Ba3MnN3 (P63/m): theory against experiment

Lattice constant a
- calculated, DFT (r2SCAN): 8.113 Å
- lab: 8.05 Å

Lattice constant c
- calculated, DFT (r2SCAN): 5.504 Å
- lab: 5.586 Å